Calculated properties

Al4ZnGa (P4/mmm) by r²SCAN -> volume per atom 15.8 Å3/atom
WGe2 (I4/mmm), +1% uniaxial strain along [110] by PET-MAD-S 1.6 (machine-learned potential) -> volume per atom 15.1 Å3/atom
CaPbSe2 (P4/mmm) by LDA -> volume per atom 26.1 Å3/atom
CaGaAlSe2S2 (P21), +1.6% biaxial strain in the (010) plane by r²SCAN -> volume per atom 25.1 Å3/atom
Pb2SeTe (Pmm2), +1.6% [010] uniaxial strain by r²SCAN -> volume per atom 33.2 Å3/atom
ScCd2 (P6/mmm) by PBEsol -> volume per atom 20.9 Å3/atom
LiAgAlGaS4 (I-4) by vdW-DF2 -> volume per atom 22.1 Å3/atom
ScTa5 (P-62m) by vdW-DF -> volume per atom 19.6 Å3/atom
MgPb3Sn2S6 (P3m1) by PBEsol -> volume per atom 23.7 Å3/atom
r-BN (R3m), +3% [11-20] uniaxial strain by rev-vdW-DF2 -> volume per atom 9.0 Å3/atom; vs expt.: unstrained BN (F-43m): volume 5.91 Å³/atom (diffraction)
Cd4S3Te (R3m) by PET-OMAD-S (machine-learned potential) -> volume per atom 26.9 Å3/atom
ZnAlAsSe (R3m) by PBEsol -> volume per atom 22.6 Å3/atom